DFT results

DFT (PBEsol) run on AgIr2CuAl4 (P4mm) finished: V/N = 13.9 Å3/atom
GFN1-xTB (tight binding) run on rhombohedral In4NP2As (R3m, no. 160), at 6 GPa finished: V/N = 22.5 Å3/atom
HISS+SOC run on hexagonal Pt2B (P6_3/mmc, no. 194), +2.25% biaxial strain in the (0001) plane finished: V/N = 12.8 Å3/atom
PBEsol+D3(BJ) run on monoclinic CdMg5Te6 (Pm, no. 6) finished: V/N = 33.0 Å3/atom
hybrid DFT (HSE06) run on AuCu3-type Tl3Y finished: V/N = 26.5 Å3/atom; vs experimental value: volume = 25.71 Å³/atom (diffraction)
hybrid DFT (HSE06) run on orthorhombic Rb3KCl4F4 (Amm2, no. 38) finished: V/N = 25.1 Å3/atom
r2SCAN+D3(BJ)-ATM+SOC run on rhombohedral Ag3Cs3As2 (R-3m, no. 166) finished: V/N = 32.5 Å3/atom
DFT (r2SCAN) run on monoclinic AlGa3PN3 (Pm, no. 6) finished: V/N = 13.1 Å3/atom
r2SCAN+D3(BJ) run on KGaSn (P63/mmc) finished: V/N = 32.0 Å3/atom
DFT (r2SCAN) run on MgHgS2 (R-3m), +0.5% biaxial strain in the (0001) plane finished: V/N = 24.3 Å3/atom
vdW-DF3-opt2 run on MgZn3Se4 (R3m) finished: V/N = 23.4 Å3/atom
DFT (r2SCAN) run on Zn2SeTe (P3m1), at 1 GPa finished: V/N = 25.2 Å3/atom
DFT (PBEsol) run on orthorhombic CaSr2BaO4 (Cmmm, no. 65), -0.8% biaxial strain in the (001) plane finished: V/N = 16.7 Å3/atom
DFT (PBEsol) run on trigonal In6NP2As3 (P3m1, no. 156), +2% biaxial strain in the (0001) plane finished: V/N = 25.7 Å3/atom
hybrid DFT (HSE06) run on cubic InNiRuSc (F-43m, no. 216) finished: V/N = 15.7 Å3/atom
DFT (r2SCAN) run on orthorhombic ZnCaSi (Cmcm, no. 63) finished: V/N = 21.0 Å3/atom
DFT (PBEsol) run on rhombohedral Zn3Cd2S2Te3 (R3m, no. 160) finished: V/N = 26.6 Å3/atom
DFT (PBEsol) run on tetragonal CaGeN (P4/nmm, no. 129), +1% uniaxial strain along [001] finished: V/N = 15.7 Å3/atom
DFT (PBEsol) run on monoclinic ScAcNa2Se4 (P2/m, no. 10) finished: V/N = 26.2 Å3/atom
rigid-ion Morse (force field) run on tetragonal ZnMg2O3 (I4/mmm, no. 139), -1.2% uniaxial strain along [110] finished: V/N = 9.3 Å3/atom
DFT (r2SCAN) run on triclinic Ge4RuP4 (P1, no. 1), +3% biaxial strain in the (001) plane finished: V/N = 18.9 Å3/atom
vdW-DF3-opt2 run on Mg2Si (Fm-3m), +2% uniaxial strain along [111] finished: V/N = 21.5 Å3/atom; vs experimental value: unstrained Mg2Si (Fm-3m): volume = 21.22 Å³/atom (diffraction)
DFT (r2SCAN) run on hexagonal CuBa2LiSb2 (P-6m2, no. 187) finished: V/N = 30.5 Å3/atom
SevenNet-l3i5 (machine-learned potential) run on tetragonal GaSc2YC (P4/mmm, no. 123) finished: V/N = 19.7 Å3/atom
r2SCAN-L run on L12 Rh3Nb, -3% biaxial strain in the (110) plane finished: V/N = 14.2 Å3/atom; vs experimental value: unstrained Rh3Nb (Pm-3m): volume = 14.34 Å³/atom (diffraction)
DFT (PBEsol) run on InB4Sb5 (Imm2) finished: V/N = 20.4 Å3/atom
DFT-LDA run on monoclinic GaCsSe2 (C2/c, no. 15) finished: V/N = 31.5 Å3/atom
PET-OMat-S (machine-learned potential) run on tetragonal Ti2HfScSb2 (I4mm, no. 107) finished: V/N = 20.7 Å3/atom
PET-OMAD-S (machine-learned potential) run on cubic RhRuHf2 (Fm-3m, no. 225) finished: V/N = 16.7 Å3/atom
DFT (r2SCAN) run on orthorhombic Pb2RbCsBr6 (Pmn2_1, no. 31) finished: V/N = 37.3 Å3/atom
AM05 run on rhombohedral WMo2B6 (R-3m, no. 166) finished: V/N = 8.6 Å3/atom
GFN1-xTB (tight binding) run on rhombohedral AlGaP2 (R3m, no. 160), +1.5% biaxial strain in the (0001) plane finished: V/N = 22.4 Å3/atom